First-principles data

compound & space group & experiment & method & volume [Å³ per atom] \\
\hline
tetragonal Ba$_{2}$VReO$_{8}$ & No. 82 & - & r²SCAN & 16 \\
KRu2Ge5 & I4/mcm & - & r²SCAN & 23 \\
monoclinic divanadium pentoxide (V$_{2}$O$_{5}$) & No. 12 & V2O5 (Pmmn): volume 12.91 Å³/atom (diffraction) & r2SCAN+D4 & 13 \\
monoclinic Na$_{2}$TiS$_{3}$ & No. 12 & - & r2SCAN+rVV10 & 19 \\
monoclinic CdInAlGeP$_{4}$ & No. 7 & - & HSE & 23 \\
Cu2BeGeSe4 & I-4 & - & r²SCAN & 20 \\
orthorhombic Sr$_{16}$Ti$_{16}$O$_{47}$S & No. 42 & - & r²SCAN & 12 \\
CdSiP2 & P41212 & - & r2SCAN+rVV10 & 22 \\
orthorhombic ZrHgCd & No. 62 & - & r²SCAN & 21 \\
triclinic TlBiGe$_{2}$O$_{6}$ & No. 2 & - & r²SCAN & 16 \\
tetragonal platinous sulfide & - & volume 18.36 Å³/atom (diffraction) & r2SCAN+rVV10 & 18 \\
orthorhombic CuGePSe & No. 29 & - & r²SCAN & 20 \\
Ho2Rh12As7 & P-3 & - & r²SCAN & 16 \\
triclinic La$_{6}$RuI$_{10}$ & No. 2 & - & r2SCAN+rVV10 & 42 \\
orthorhombic copper dinitrate (Cu(NO$_{3}$)$_{2}$) & No. 31 & volume 12.92 Å³/atom (diffraction) & r2SCAN+U & 13 \\
rhombohedral Ga$_{7}$Ge$_{9}$Te$_{8}$ & No. 160 & - & optB86b-vdW & 28 \\